Simulation summary

Measurements on PtMnSi (Pnma) find a saturation moment per atom of 0.9667 μB (powder, in a saturating field, 1.8 K, SQUID magnetometry). According to PBE, PtMnSi (F-43m, no. 216) has a net magnetization of 1.02 μB/atom.

At the LDA level, IrCo<sub>5</sub> (C2/m, no. 12) shows a net magnetization of 1.19 μB/atom.